PBE+U gives zircon-type CeVO$_{4}$ an elastic constant C33 of 270 GPa, an elastic constant C44 of 38.9 GPa and an elastic constant C66 of 12.7 GPa. PBE+U gives orthorhombic Cr$_{2}$SiO$_{4}$ [#70] a lattice constant a of 5.715 Å, a lattice constant b of 10.058 Å and a lattice constant c of 11.314 Å. Measurements on Cr2SiO4 (Fddd) find a = 5.701, b = 9.585, c = 11.165 Å (diffraction, on the paper's own axes). revPBE+D3 gives orthorhombic Na$_{2}$ZnSn$_{2}$S$_{6}$ [#43] a volume of 24.3 Å³ per atom. As measured, it has a volume of 25.28 Å³/atom (293 K, diffraction). r2SCANh predicts that Lu2O3 [Ia-3] has a bulk modulus of 166 GPa. When it is measured, the bulk modulus is 139.74 GPa (Mn2O3 type, polycrystal, 293 K, adiabatic, 96% dense, resonance). DFT-PBEsol predicts that beta-KBiSe$_{2}$ has a volume of 29.8 Å³ per atom. Measurements on it find a volume of 30.22 Å³/atom (298 K, diffraction). MS2 predicts that monoclinic TaCl$_{3}$ [#12] has a lattice constant a of 6.191 Å, a lattice constant b of 9.818 Å, a lattice constant c of 6.803 Å and a cell angle β of 104.97 degrees. optB86b-vdW gives monoclinic B$_{2}$S$_{3}$ a lattice constant a of 3.921 Å, a lattice constant b of 10.747 Å, a lattice constant c of 18.688 Å and a cell angle β of 98.17 degrees. rev-vdW-DF2 predicts that cubic SiP$_{2}$O$_{7}$ [#205] has a lattice constant a of 7.686 Å. In experiments on it, a = 7.46 Å (cubic high-temperature form, X-ray powder diffraction). DD-RSH-CAM with spin-orbit coupling predicts that cubic Tl$_{3}$VS$_{4}$ [#217] (structure relaxed with r2SCAN+rVV10) has a calculated band gap of 2.83 eV. In the lab, it shows a band gap of 1.76 eV (cubic, photoconductivity). DFT-r2SCAN gives CrB-type NbB [#63] a cohesive energy of 7.14 eV per atom. DFT-PBEsol predicts that hexagonal MnPtGa has a spin moment of Mn of 3.40 μB. revPBE predicts that YAG (Y$_{3}$Al$_{5}$O$_{12}$) has a highest phonon at Γ with LO-TO splitting of 818 cm⁻¹.